First-principles data

mBEEF run on Sr2Ni4AlGe3 (P-4m2), neutral Al-on-Ni antisite (site 2 of 3), 30-atom cell finished: density of states within about 0.4 eV of the Fermi level = 0.596 states/eV per atom
GW (G0W0@r2SCAN) run on Zn₃Cd₂MgS₆ (Cm, #8) finished: calculated widest gap near the Fermi level = 3.051 eV, calculated gap between filled and empty levels = 3.051 eV
r2SCAN+D3(BJ) run on Ga₅In₃Se₈ (P3m1, #156) finished: lattice constant a = 3.848 Å, lattice constant c = 32.86 Å
DFT-r2SCAN run on SnTiCo₂Cu₂Se₈ (C2/m, #12) finished: volume = 20.1 Å³ per atom
r2SCAN+rVV10 run on Ti₂CSb (R3̄m, #166), neutral missing Ti atom (v_Ti), 28-atom cell, from the pure elements finished: defect formation energy = 3.06 eV
HISS run on Sc₄NS (C2/m, #12) finished: density of states within about 0.4 eV of the Fermi level = 0.423 states/eV per atom
GAM run on Zr₃HfN₂ (Cmmm, #65), Sn substitutional on Hf (Sn_Hf), 1 in 4 finished: density of states within about 0.4 eV of the Fermi level = 0.476 states/eV per atom
DFT-r2SCAN run on NbTa₃N₄O₄ (Cm, #8) finished: calculated band gap = 2.37 eV
PET-OMat-S (machine-learned potential) run on SnSrTeO₆ (P312, #149), In substitutional on Sn (In_Sn), 1 in 6 finished: substitution energy = 1.52 eV
DFT-PBEsol run on Ca₃STe₂ (P6₃/mmc, #194) finished: elastic Debye temperature = 273.6 K
SevenNet-0 (machine-learned potential) run on Co₄Ir₄NbTi₃ (Imm2, #44) finished: energy of formation = -0.49 eV per atom
SevenNet-l3i5 (machine-learned potential) run on InAu₃Pd (C2/c, #15), Cd substitutional on In (Cd_In), 1 in 6 finished: substitution energy = 0.13 eV
SCAN0 run on Zn₃MgS₂Te₂ (Pm, #6) finished: calculated widest gap near the Fermi level = 2.495 eV, calculated gap between filled and empty levels = 2.495 eV
PET-MAD-S 1.6 (machine-learned potential) run on AlGa₅Sb₆ (Pm, #6), neutral Al interstitial (Alᵢ), 24-atom cell, from the pure elements finished: defect formation energy = 1.67 eV
DFT-PBEsol run on AlGa₃Cu₄O₈ (P2/m, #10), Cd substitutional on Ga (Cd_Ga) (site 2 of 3), 1 in 6 finished: calculated widest gap near the Fermi level = 0.973 eV, calculated gap between filled and empty levels = 0.000 eV
r2SCAN+D3(BJ) run on AuGaTe2 (Ibam), sheet, 1 layer finished: mean distance to the nearest neighbour = 2.600 Å, height between the outermost atoms = 3.034 Å, lattice constant a = 6.578 Å, lattice constant b = 7.017 Å
DFT-PBEsol run on YInSe2 (R3m) finished: bulk modulus = 41 GPa
optB88-vdW run on LiNaCs₂Ge₂F₁₂ (C2, #5) finished: calculated band gap = 5.97 eV
DFT-PBEsol run on W3Al8 (C2/m), (100) surface, 4.5 Å film finished: density of states within about 0.2 eV of the Fermi level = 0.601 states/eV per atom
PBEsol+U run on spinel GeCu2O4 (I41/amd) finished: largest spin moment on one atom = 0.686 μB [experimental value: ordered moment = 0.89 μB (for Cu, roughly, at 2 K, by neutron diffraction, on a powder)]
DFT-r2SCAN run on YScN2 (C2/m), (010) surface, 14.9 Å film finished: surface energy = 2.45 J/m²
DFT-PBEsol run on Ti2TaNbAl12 (P4/mmm), Hg substituting for Al (next to 8 Al and 4 Nb), 2.08% Hg finished: density of states within about 0.4 eV of the Fermi level = 0.332 states/eV per atom
DFT-PBEsol run on IrAgRu₁₀Mo₂W₂ (Imm2, #44) finished: bulk modulus = 320 GPa
DFT-PBEsol run on Heusler InAu₂Y, (110) surface, 7.3 Å film finished: surface energy = 1.08 J/m²